Simulation summary

According to HSE03, a slab model of the (11-20) surface of CdS (thickness ~8 Å, Se replacing the outermost S atoms) has an ionization potential of 6.47 eV.

At the GGA-PBE level, the (010) surface of Ta2O5 [Cmmm] (13.1 Å film) shows an ionization potential of 5.61 eV.

At the optB88-vdW level, the (010) surface of Al2O3 [Pbcn] (4.8 Å film) shows an ionization potential of 6.58 eV.

Experimentally, the (110) surface of AlSb (F-43m) has an ionisation energy of 5.22 eV ((110) face). At the MS2 level, the (110) surface of AlSb [F-43m] (6.6 Å film) shows an ionization potential of 5.15 eV.